## orthorhombic Ti₃VC₃ (space group Cmcm, #63)
rev-vdW-DF2 results
remark: doubtful: the average over energy may be far from the value at the Fermi level itself, and can even change the other way
D(E) averaged from about 0.4 eV below to about 0.4 eV above E_F: 0.466 states/eV per atom

## hexagonal Ta₄ZnC₂P (space group P6̄m2, #187)
mBEEF results
D(E) averaged from about 0.4 eV below to about 0.4 eV above E_F: 0.301 states/eV per atom

## trigonal Na₂RuF₆ (space group P3̄1m, #162), Mg on the Na site (Mg_Na), 1 in 6
r²SCAN results
D(E) averaged from about 0.4 eV below to about 0.4 eV above E_F: 0.240 states/eV per atom
electron spin polarization in an energy window around E_F: -99.98 %
net magnetic moment of the simulation cell (spin only): 5 μ_B
maximum spin magnetic moment on a single atom: 1.118 μ_B

## Ta2WSe4Te2 (space group P3m1), As substituting for Se (site 2 of 4), 1 in 16
HSE06 results
remark: doubtful: the cell's symmetry or starting geometry may have kept it from a lower structure
D(E) averaged from about 0.4 eV below to about 0.4 eV above E_F: 0.451 states/eV per atom

## LaCo2 (space group Fd-3m), Fe substituting for Co, 1 in 16
PBEsol results
remark: doubtful
D(E) averaged from about 0.4 eV below to about 0.4 eV above E_F: 1.281 states/eV per atom
electron spin polarization in an energy window around E_F: -35.66 %
net magnetic moment of the simulation cell (spin only): 7.11 μ_B

## trigonal Rh₅Te₈ (space group P3̄m1, #164), Cl on the Te site (Cl_Te) (3-fold site), 1 in 16
HLE17 results
D(E) averaged from about 0.4 eV below to about 0.4 eV above E_F: 0.550 states/eV per atom

## orthorhombic Ba₂Mg₃In₄Al (space group C222, #21), Zn on the Mg site (Zn_Mg) (4-fold site), 1 in 9
HSE06 results
D(E) averaged from about 0.4 eV below to about 0.4 eV above E_F: 0.376 states/eV per atom

## tetragonal HfZr₂CrN₄ (space group I4̄m2, #119), neutral vacancy on the Hf sublattice (V_Hf), 32-atom cell
r²SCAN results
D(E) averaged from about 0.4 eV below to about 0.4 eV above E_F: 0.302 states/eV per atom
electron spin polarization in an energy window around E_F: 24.32 %
maximum spin magnetic moment on a single atom: 2.878 μ_B

## orthorhombic Sr₂CaAu (space group Cmcm, #63), Y on the Ca site (Y_Ca), 1 in 6
vdW-DF-cx results
D(E) averaged from about 0.4 eV below to about 0.4 eV above E_F: 0.998 states/eV per atom

## germanium
PBEsol results
D(E) averaged from about 0.4 eV below to about 0.4 eV above E_F: 0.047 states/eV per atom
G_VRH: 47.26 GPa
isotropic Young's modulus in the Voigt–Reuss–Hill (VRH) scheme: 115.2 GPa
elastic stiffness coefficient c11: 115.0 GPa
elastic stiffness coefficient c12: 44.97 GPa
elastic stiffness coefficient c44: 57.80 GPa
experiment: shear modulus = 54.5 GPa (isotropic aggregate from single-crystal elastic data), Young's modulus = 138 GPa, C11 = 128.53 GPa (single crystal, 293 K, high purity), C12 = 48.3 GPa (diamond, 300 K), C44 = 67.1 GPa (at room temperature, by ultrasonic waves, on a single crystal)

## orthorhombic ZrCoSi (space group Pnma, #62)
r²SCAN+rVV10 results
D(E) averaged from about 0.4 eV below to about 0.4 eV above E_F: 0.650 states/eV per atom

## YNi4Zn8 (space group C2/m)
r²SCAN+rVV10 results
D(E) averaged from about 0.4 eV below to about 0.4 eV above E_F: 0.495 states/eV per atom